First-principles data

formula & symmetry & system & theory & remark & result & experiment \\
\hline
L12 Fe$_3$Ge & - & Ni at the Ge position, 1-in-8 replacement & PBEsol+DMFT & - & largest local d moment surviving at long times in the paramagnet 1.714 Bohr magnetons; largest instantaneous d-electron local moment 2.295 Bohr magnetons & - \\
ZrCuGa & Pnma, no. 62 & - & PET-OMat-S (machine-learned potential) & - & cell volume per atom 16.6 Å^3/atom & - \\
ordered CdS$_{0.2}$Te$_{0.8}$ & Cm, no. 8 & neutral interstitial H, 30-atom simulation cell, with respect to the elemental phases & r²SCAN+D4 & doubtful & defect formation enthalpy ΔH$_f$ 1.91 eV & - \\
Hf2CoSn & P21/m & (100) surface, 10.9 Å film & r2SCAN & - & DOS near E$_F$ (about ±0.2 eV) 0.692 states/eV per atom & - \\
ScAlO$_3$ perovskite(100) surface & Pnma, no. 62 & t$_{film}$ = 5.2 Å & PBEsol & - & EA 2.77 eV & - \\
Sr$_2$PdIn$_2$(010) surface & C2/m, no. 12 & t$_{film}$ = 8.8 Å & PBEsol & - & DOS near E$_F$ (about ±0.2 eV) 0.703 states/eV per atom & - \\
V$_3$Al & Pm$\bar{3}$n, no. 223 & Ag at the Al position, dopant: Ag, 25% & LDA & - & DOS near E$_F$ (about ±0.4 eV) 1.294 states/eV per atom; net μ$_{spin}$ per cell 0.000 Bohr magnetons; max. atomic spin moment m$_s$ 0.000 Bohr magnetons & - \\
cubic perovskite SrRuO$_3$ & - & - & LDA+SOC & - & calculated bandgap energy 0.00 eV & SrRuO3 (Pnma): band gap 0 eV (a metal, no gap) \\